First-principles data

Formula, Space group, System, Method, Computed smallest direct gap [eV], experiment
SrBi2HfO6, R3, at 4 GPa, mBEEF, 3.574, -
chalcopyrite AgAlSe2, I-42d, +1% uniaxial strain along [001], r²SCAN, 1.776, "unstrained AgAlSe2 (I-42d): band gap 2.7 eV (powder, diffuse reflectance)"
HgBe2SSe2, #156, -, r²SCAN, 0.908, -
NaCd2AlS4, #121, on the lattice of AgCd2AlS4, DD-RSH-CAM, 4.150, -